First-principles data

crystal  symmetry  system  experiment  theory  remark  calculated band gap [eV]
4H-silicon carbide(10-10) surface  P6<sub>3</sub>mc, #186  5.3 Å film, hydrogen-capped  bulk SiC (4H, P63mc): band gap 3.28 eV  HSE06@PBE  -  4.21
Mg2CdZnO4  Pm  -  -  HSE06@PBE  -  2.97
rhodium(III) oxide(0001) surface  R-3c, #167  9.4 Å film  bulk Rh2O3 (I, R-3c): band gap 1.4 eV  HSE06 hybrid DFT  -  1.90
ruthenium diboride(100) surface  Pmmn, #59  11.4 Å film  bulk RuB2 (Pmmn): band gap 0 eV (a metal, no gap)  DFT (PBEsol)  -  0.00
FeNi2  Pmmm  (110) surface, 8.1 Å film  -  DFT-LDA  -  0.00
chalcopyrite copper gallium diselenide(110) surface  -  5.9 Å film  bulk CuGaSe2 (chalcopyrite, I-42d): band gap 1.7 eV (298 K)  DFT (PBE)  -  0.61
silicon disulfide  P3<sub>2</sub>21, #154  -  -  PBE0  -  4.12
K2H4PN  Pm  -  -  DFT (PBE)  -  2.07
Sb<sub>4</sub>SeTe<sub>5</sub>  Cm, #8  -  -  PBE0@PBE  doubtful: the step to a band edge, which was taken from another method's bands, may not hold here  0.33
GaAlN2  Pmn21  -  -  HSE06@PBE  -  4.05
WMoS<sub>4</sub>  Pmmn, #59  2D slab, 2 layers  WMoS4 (alloy, P63/mmc): optical gap 1.87 eV (1 layer, reflectance contrast at room temperature)  PBE+D3(BJ)  -  1.25
ZrSnS<sub>2</sub>Se<sub>2</sub>  Pm, #6  -  -  HSE06 hybrid DFT  -  0.00
2H-PbI2  P-3m1  sheet, 2 layers  bulk PbI2 (2H, P-3m1): band gap 2.55 eV (series limit of Wannier exciton lines, optical absorption)  DFT (PBEsol)  -  2.35
TiRuO<sub>4</sub>(010) surface  Cmmm, #65  6.6 Å film  -  DFT (PBEsol)  -  0.00
NbMoW2Te8  Pm  -  -  PBE+D3(BJ)  -  0.00
Cs4F2ICl  P4/m  -  -  HSE06@PBE  -  4.21
Li3PS4  I-42m  (100) surface, 5.5 Å film  -  PBE0@PBE  -  4.61
silicon  -  2D slab  -  HSEsol  -  0.00
Sn<sub>2</sub>HfGeN<sub>4</sub>  Cm, #8  -  -  HSE06@PBE  -  1.67
Y<sub>2</sub>AlGaO<sub>6</sub>  R3, #146  -  -  r2SCAN meta-GGA  -  5.74
CsSnIBr<sub>2</sub> perovskite  P4/mmm, #123  -  CsSnIBr2 (phase not stated): optical gap 1.65 eV (Tauc plot)  rSCAN  -  0.48
villiaumite (sodium fluoride)  -  (001) surface, 9.4 Å film  bulk NaF (Fm-3m): band gap 11.0 eV  rSCAN  -  6.50
HfTaNb<sub>2</sub>N<sub>4</sub>(11-20) surface  P3m1, #156  7.5 Å film  -  r2SCAN meta-GGA  -  0.00
Co<sub>2</sub>PBr  P-6m2, #187  -  -  DFT (PBEsol)  -  0.00
tungsten disilicide  -  slab model of the (001) surface, about 12 Å thick  -  SCAN  -  0.00
CsAgCl<sub>2</sub>(001) surface  Cmcm, #63  5.8 Å film  bulk CsAgCl2 (Cmcm): optical gap 4.17 eV (powder, UV-vis spectrum)  HSE06@PBE  -  4.35
MoFeGa  I4mm, #107  -  -  DFT-LDA  doubtful  0.00
Te<sub>5</sub>Se  P2, #3  -  -  HSE06@PBE  -  0.70
delafossite copper indium oxide(11-20) surface  -  8.4 Å film  -  PBE+D3  doubtful: the gap is so narrow that the bands may be crossed or inverted  0.07
3R-molybdenum disulphide  R3m, #160  2D slab, 2 layers  -  HSE06@PBE  -  1.77
Pb<sub>4</sub>FeRuTa<sub>2</sub>O<sub>12</sub>  I4/mmm, #139  -  -  AM05  -  0.00
CdHg<sub>2</sub>Zn<sub>2</sub>Te<sub>5</sub>(010) surface  Cm, #8  6.6 Å film  -  HSE06@PBE  -  2.05